InAlBP3 (Cm); LDA; reciprocal of the direction-averaged inverse hole effective mass 0.264 mₑ
CaBi2O6 (P-31m); GGA-PBEsol; bulk modulus B 87 GPa
ZrAu2Al (P63/mmc); HSEsol; D(E) averaged from about 0.2 eV below to about 0.2 eV above E_F 0.355 states/eV per atom
cubic yttrium sesquioxide; LC-ωPBE+SOC; computed E_gap 11.0 eV; vs lab value: band gap = 5.6 eV (cubic)
Ca2MgTe2S (Immm); BEEF-vdW (remark: doubtful); CBM effective mass 0.50 mₑ
Ca2TlIO6 (R3); GW (G0W0 from PBE); computed minimum direct band gap 4.196 eV
WNbCSn (P-3m1); GGA-PBEsol; bulk modulus B 195 GPa
ordered SnCd2Se0.5Te2.5 (P3m1); GGA-PBEsol; density 7.083 g/cm³; ⟨d_NN⟩ 2.987 Å; unit cell dimension a 4.276 Å; cell parameter along the c axis 20.78 Å; Cd-site bond length averaged over the 6 nearest neighbours 2.991 Å
LiSr2PO (P4/mmm); HSE06; average volume per atom 20 Å³/atom
rock-salt SnTe (Fm-3m); GGA-PBEsol; average volume per atom 31 Å³/atom; vs lab value: volume = 31.45 Å³/atom (diffraction)
Li3Zn (Fm-3m); GGA-PBEsol (remark: doubtful: two programs disagree under PBEsol); electron-phonon interaction constant lambda 0.771
ScRh2Cu (P4/mmm); GGA-PBEsol; direction-averaged ρλ 7.012 10⁻¹⁶ Ω m²; product of resistivity and electron mean free path in the ab plane 6.202 10⁻¹⁶ Ω m²; ρ_0λ along c 9.489 10⁻¹⁶ Ω m²; Poisson's ratio from the Hill-averaged bulk and shear moduli 0.326; speed of sound (longitudinal, polycrystalline) 5.470 km/s; polycrystalline shear wave velocity 2.778 km/s
Si2SSe3 (Cm); vdW-DF2; reciprocal of the direction-averaged inverse hole effective mass 1.706 mₑ
ordered Ta0.5Nb0.5Pt2Al3 (I4/mmm); rev-vdW-DF2; average volume per atom 15 Å³/atom
Ti2Ru2C3N (Cmmm); BEEF-vdW; D(E) averaged from about 0.2 eV below to about 0.2 eV above E_F 0.681 states/eV per atom
SrAl2TeSe3 (Aem2); GGA-PBEsol; average volume per atom 27 Å³/atom